Calculated properties

ottemannite tin sesquisulfide / HSE06+D3 / formation energy -0.5 eV/atom [expt.: formation enthalpy = -63 kcal/mol (298 K)]
SnMg2Se4 (I-4, No. 82) / HSE06+D3 / formation energy -0.9 eV/atom
Mo³⁺ center in Cs2LiInCl6 under 7 GPa of external pressure / embedded-cluster CASCI(3,5) on r2SCAN orbitals / ⁴A_2 → ²E transition energy 1.213 eV / ⁴T_2 absorption–emission Stokes shift 0.511 eV / hν_em 1.213 eV
Ba2Si (Cmcm) / DFT (PBE) / formation energy -0.2 eV/atom [expt.: Ba2Si (Pnma): formation enthalpy = -107 kJ/mol (powder, Knudsen effusion vapour pressures)]
TaC/HfO2 (1.8 nm)/SiO2 (0.7 nm) with 3 N in the oxygen plane / drift-diffusion with the PBEsol/HSE06 barrier / V_th 0.0782 V
GaP, doped with 10^18 cm⁻³ Be, grown at 600 °C with anion share 0.7 / r2SCAN / log₁₀ of the free-hole density n_h in cm⁻³ 17.91 / log₁₀ solid solubility (cm⁻³) 18.87 / supersaturation Δμ -0.307 eV
SnGaLiO4 (P4122, No. 91), (100) surface plane / band alignment in G0W0 (on r2SCAN's bands) / G₀W₀ ionisation potential (IP) 7.87 eV / EA (G0W0, most stable surface) 2.98 eV
Al2BeCdSe5 (P1, No. 1), neutral vacant Cd site / r2SCAN+rVV10 / change in net magnetic moment per vacancy 0.00 μB
NiLaP (I41md, No. 109) / DFT (r2SCAN) / volume per atom 19 Å³/atom
portlandite calcium hydroxide / r2SCAN+rVV10 / total magnetic moment per atom 0.0 μ_B/atom
TaAg2NaS4 (I-42m, No. 121) / hybrid DFT (HSE06) / calculated band gap 2.7 eV
K2Ag2GeS4 (Fddd) / DFT (r2SCAN) / ρ 3.66 g/cm³ / E_hull (compound itself excluded from the hull) -16 meV per atom / crystal binding energy relative to isolated atoms 3.37 eV/atom
Ni2TmSi2 (I4/mmm, No. 139) / DFT (r2SCAN) / volume per atom 14 Å³/atom
Sb-doped MoTe2 (10^20.32 cm⁻³) grown at 800 °C with an anion share of 0.05 / r2SCAN / log₁₀ of the free-hole density n_h in cm⁻³ 19.72 / acceptor level above the valence band maximum 0.121 eV / log₁₀ solid solubility (cm⁻³) 19.65 / supersaturation Δμ 0.235 eV
Al5PtTi (P4/mmm, No. 123) / DFT (r2SCAN) / ρ 5.49 g/cm³ / E_hull (compound itself excluded from the hull) 79 meV per atom / crystal binding energy relative to isolated atoms 4.63 eV/atom / density of states at the Fermi energy 0.40 per eV per atom
Au2InGa2Pb (R3m), (01-15) surface / r2SCAN+rVV10 / surface energy γ 0.7 J/m²